DFT results

Within DFT (PBEsol), a (10-10) slab of ordered Sc0.5In0.5N [R-3m, rhombohedral] (3.8 Å film) is found to have an EA of 4.0 eV.

intermetallic NiAl [R-3m, rhombohedral] was studied in DFT (PBE), where its unit-cell parameter a equals 2.732 Å, its cell parameter along the c axis equals 11.70 Å, its calculated density equals 5.643 g cm⁻³, its mean nearest-neighbour distance equals 2.508 Å and its separation of the closest pair of atoms equals 2.508 Å. Experiment gives NiAl (B2, Pm-3m) a density of 5.9 g/cm³.

The (110) surface of SnSiGe2 [I-42d] (6.3 Å film, hydrogen-capped) was studied in HSE06@PBE, where its EA equals 3.0 eV.

Within DFT (PBEsol), a (010) slab of intermetallic IrCu5Al4 [C2/m, monoclinic] (4.0 Å film) is found to have a mean nearest-neighbour distance of 2.434 Å, a slab thickness between the outermost nuclei of 2.267 Å and a separation of the closest pair of atoms of 2.395 Å.

Sn substituting for Ti in Hf2TiCN2 [I4mm, tetragonal] (1 in 5) was studied in DFT (PBEsol) (remark: doubtful), where its ΔE_sub equals 5.6 eV.

A free-standing 2D crystal of MoSeTe [P-3m1, trigonal] (2 layers) was studied in DFT (PBE), where its EA equals 4.4 eV.

Within revPBE, the (101) surface of BaZn2P2 [I4/mmm] (11.4 Å film) is found to have an EA of 3.9 eV.

Within DFT (r2SCAN), a neutral O-site vacancy (next to 3 La, 6 O and 3 Y) in LaY2LuO6 (lanthanum yttrium lutetium oxide) [P3m1, trigonal] (30-atom cell, from the pure elements) is found to have a formation enthalpy of 6.8 eV.

Within DFT (r2SCAN), a neutral Si-on-Sn antisite defect in ordered Sn0.5Si0.5O2 [Cmmm, orthorhombic] (24-atom cell) is found to have a theoretical width of the largest electronic gap close to EF of 2.878 eV and a theoretical ε(lowest unoccupied) − ε(highest occupied) of 2.878 eV.

A (010) slab of intermetallic VMo4 [Fmmm, orthorhombic] (4.4 Å film) was studied in DFT (PBE), where its E_surf equals 2.7 J m-2.

Within rev-vdW-DF2, 2H-PbI2 [P-3m1] (under -3% of biaxial strain in the (0001) plane) is found to have a unit-cell parameter a of 4.434 Å and a cell parameter along the c axis of 7.222 Å. In the lab, unstrained PbI2 (trigonal, P-3m1) shows a = 4.56 Å (quoted experimental value).

A neutral Si-on-N antisite defect (site 4 of 4) in alpha-Si3N4 (28-atom cell, Si-rich) was studied in DFT (PBEsol), where its formation enthalpy equals 4.7 eV.

Within DFT-LDA, a (001) slab of CoNiSi (cobalt nickel silicide) [Pnma, orthorhombic] (10.5 Å film) is found to have a theoretical band-gap energy of 0.0 eV.

A (100) slab of BiCuSeO [P4/nmm, tetragonal] (3.9 Å film) was studied in DFT-LDA, where its mean nearest-neighbour distance equals 2.196 Å, its slab thickness between the outermost nuclei equals 2.069 Å and its separation of the closest pair of atoms equals 2.081 Å.

Pt3NiSi4 (platinum nickel silicide) [Cmc2_1, orthorhombic] was studied in DFT (PBE) (remark: doubtful: it includes the strain energy of another functional's geometry), where its formation energy equals -0.6 eV per atom.

Within DFT (PBE), the (111) surface of Ni3Ga [Pm-3m] (6.2 Å film) is found to have a theoretical band-gap energy of 0.0 eV. When bulk Ni3Ga (Cu3Au type, Pm-3m) is measured, the band gap is 0 eV (a metal, no gap).

A (10-10) slab of wurtzite CdSe [P6_3mc, hexagonal] (11.2 Å film) was studied in DFT (PBEsol), where its E_surf equals 0.3 J m-2.

Within optB86b-vdW, a (110) slab of zinc-blende AlSb (4.4 Å film) is found to have a VBM depth below vacuum of 5.3 eV. As measured, it has an ionisation energy of 5.22 eV ((110) face).

A free-standing 2D crystal of ordered Sn0.5Ge0.5S2 [P2/m, monoclinic] (3 layers) was studied in DFT-LDA, where its EA equals 5.7 eV.

Ga substituting for Zn (next to 3 S and 1 Se) in ordered ZnS0.5Se0.5 [R3m, rhombohedral] (1 in 14) was studied in DFT (PBEsol), where its unit-cell parameter a equals 3.917 Å, its cell parameter along the c axis equals 19.08 Å, its doped-site bond distance d_avg, averaged over the 4 nearest neighbours equals 2.510 Å and its lattice volume change on a per-atom basis equals 1.694 %.

ZrTiSi4 [F222] was studied in DFT-LDA, where its mean density of states in a window of roughly ±0.2 eV centred on EF equals 0.361 states/eV per atom.

Within PET-OMat-S+D3(BJ) (machine-learned potential), a (11-20) slab of ordered ZrPtGe0.5Si0.5 [R3m, rhombohedral] (8.7 Å film) is found to have an E_surf of 2.3 J m-2.

TaSiC2 [R3m, rhombohedral] was studied in PET-MAD-S 1.6 (machine-learned potential), where its bulk modulus K equals 207 GPa.

A (110) slab of SnSe2 (tin selenide) [I-42d, tetragonal] (8.2 Å film) was studied in DFT (PBEsol), where its mean nearest-neighbour distance equals 2.478 Å, its slab thickness between the outermost nuclei equals 7.378 Å and its separation of the closest pair of atoms equals 2.347 Å.

Within DFT (r2SCAN), vanadium substituting for Sn (site 1 of 2) in ordered Mg0.5Cd0.5SnO3 [R3, rhombohedral] (1 in 8) is found to have a theoretical width of the largest electronic gap close to EF of 1.782 eV and a theoretical ε(lowest unoccupied) − ε(highest occupied) of 0.780 eV.

A (110) slab of chalcopyrite CuGaSe2 [I-42d, tetragonal] (10.0 Å film) was studied in DFT (PBE), where its mean nearest-neighbour distance equals 2.405 Å, its slab thickness between the outermost nuclei equals 8.794 Å and its separation of the closest pair of atoms equals 2.343 Å.

W2Mo2SeTe7 [Pm] was studied in DFT (PBE) (remark: doubtful: it includes the strain energy of another functional's geometry), where its formation energy equals -0.2 eV per atom.

CoNi4Al3Si2 (cobalt nickel aluminum silicide) [Amm2, orthorhombic] was studied in DFT (PBEsol), where its net magnetization equals 0.0 μB per atom.

Within DFT (r2SCAN), the (100) surface of InAlP2 [P-4m2] (6.0 Å film) is found to have a mean nearest-neighbour distance of 2.422 Å, a slab thickness between the outermost nuclei of 4.606 Å and a separation of the closest pair of atoms of 2.343 Å.

The (111) surface of CaCd3 [Pm-3m] (7.9 Å film) was studied in revPBE, where its work function equals 2.8 eV.

Within MACE-MPA-0+D3(BJ) (machine-learned potential), a neutral Al vacancy (site 2 of 2) in InAl2Sb3 [P3m1] (24-atom cell, from the pure elements) is found to have a formation enthalpy of 1.5 eV.

Within DFT (PBE), the (110) surface of zinc-blende GaN [F-43m] (9.6 Å film) is found to have a mean nearest-neighbour distance of 1.925 Å, a slab thickness between the outermost nuclei of 8.107 Å and a separation of the closest pair of atoms of 1.862 Å.